Computed values

As measured, Sb2S3 (Pnma) has a smallest direct gap of 1.72 eV (single crystal, optical absorption).
Q: What does HISS give for stibnite antimony trisulfide (based on the r²SCAN-rVV10 crystal structure)?
A: The calculated smallest direct gap is 2.18 eV.

Task: estimate the MACE-MPA-0 (a learned potential that was trained on PBE), at its own relaxed structure and not DFT's result for D022 VNi3.
Answer: ΔEf -0.25 eV per atom

Measurements on LaSb (Fm-3m) find a formation enthalpy of -70.8 kcal/mol (NaCl type).
Q: What does r²SCAN+rVV10, corrected for spin-orbit coupling give for rocksalt lanthanum antimonide (Fm-3m)?
A: The ΔEf is -1.52 eV per atom.

Task: estimate the vdW-DF-cx result for YAlO3 (yttrium orthoaluminate) (Pnma).
Answer: elastic stiffness constant C33 381 GPa, elastic stiffness constant C44 139 GPa and elastic stiffness constant C66 161 GPa

Task: estimate the revPBE result for praseodymium iron phosphide (PrFe4P12) (Im-3) (remark: 4f moments left out).
Answer: local spin moment on Fe 0.00 μB

Q: What does r²SCAN give for Cr2GaC (chromium gallium carbide) (P63/mmc)?
A: The cohesive energy per atom is 4.45 eV per atom.

Experimentally, Mg3(PO4)2 (P21/c) has a = 5.07 Å (Weissenberg photographs, on the paper's own axes).
Task: estimate the BEEF-vdW result for farringtonite (magnesium phosphate).
Answer: unit cell dimension a 5.128 angstrom, lattice constant b 8.376 angstrom, lattice constant c 8.971 angstrom and beta 120.55 deg

As measured, KCl (Fm-3m) has an electronic permittivity of 2.13 (rock-salt, square of optical refractive index).
Task: estimate the HSE06 result for KCl (potassium chloride) (based on the r²SCAN-rVV10 crystal structure) (remark: on the structure from r²SCAN+rVV10).
Answer: ε_inf 2.25